Computed values

crystal, space group, case, measured, functional, bulk modulus [GPa]
intermetallic AgCuSn2, P-3m1, -, -, PBEsol, 81
α-zirconium, -, P = 1.5 GPa, "Zr (P63/mmc) at ambient pressure: bulk modulus = 93.1 GPa (298 K, ultrasonic sound velocities)", PET-OMAD-S (machine-learned potential), 92
hexagonal lithium antimonide, -, -, -, PBEsol, 30
luzonite Cu3AsS4, -, -, -, PBEsol, 85
face-centered cubic palladium, -, -, "bulk modulus = 181 GPa (fcc, 298 K)", PBEsol, 207
zinc-blende ZnTe, -, -, bulk modulus = 51 GPa, PET-OMAD-S (machine-learned potential), 49
intermetallic RuOsAl2, P4/mmm, -, -, PBEsol, 238
copper zinc oxide (CuZn2O3), I4/mmm, -, -, SevenNet-l3i5 (machine-learned potential), 175
barium gallium tin hydride (BaGaSnH), P3m1, -, -, PBEsol, 42
zinc-blende CdSe, F-43m, -, CdSe (P63mc): bulk modulus = 53 GPa, PBEsol, 53
intermetallic AlRu, P63/mmc, -, AlRu (Pm-3m): bulk modulus = 208 GPa, PBEsol, 207
lithium gallium antimonide (LiGaSb), P63/mmc, -, -, PBEsol, 47